Simulation summary

RbSc3In3(NO2)F20 in P-1 was studied in DFT-r2SCAN, where its bulk modulus equals 19 GPa.

GdFe5Al4 in Pmmm was studied in DFT-r2SCAN, where its bulk modulus equals 106 GPa.

LiCo3Fe7GeO16 in R3m was studied in r²SCAN+U, where its bulk modulus equals 159 GPa.

MnAl9Si2 in P-3m1 was studied in DFT-r2SCAN, where its bulk modulus equals 96 GPa.

Within r²SCAN+U, KBaFe3O6 in P21 is found to have a bulk modulus of 61 GPa.

Within DFT-r2SCAN, Be3CrMo2N6 in Cm is found to have a bulk modulus of 288 GPa.

FePd2 in I4/mmm was studied in DFT-r2SCAN, where its bulk modulus equals 170 GPa.

Within DFT-r2SCAN, Bi2IrO6 in R-3 is found to have a bulk modulus of 71 GPa.

TiMnAs in Pnma was studied in DFT-r2SCAN, where its bulk modulus equals 114 GPa.

tetradymite (Bi2Te2S) in R-3m was studied in r²SCAN+D4, where its bulk modulus equals 28 GPa.

Within DFT-r2SCAN, LaCr2Si2 in I4/mmm is found to have a bulk modulus of 91 GPa.

TiCr3Al2 in P-3m1 was studied in DFT-r2SCAN, where its bulk modulus equals 106 GPa.

Cu3SnO5 in P212121 was studied in r²SCAN+U, where its bulk modulus equals 151 GPa.

Within r²SCAN+rVV10, Co4Pd in R-3m is found to have a bulk modulus of 213 GPa.

Within DFT-r2SCAN, NaFeAs in P4/nmm is found to have a bulk modulus of 47 GPa. Measurements on it find a bulk modulus of 52.3 GPa (powder, synchrotron X-ray diffraction below 2.1 GPa).

Within DFT-PBEsol, NbMn2 Laves phase is found to have a bulk modulus of 246 GPa.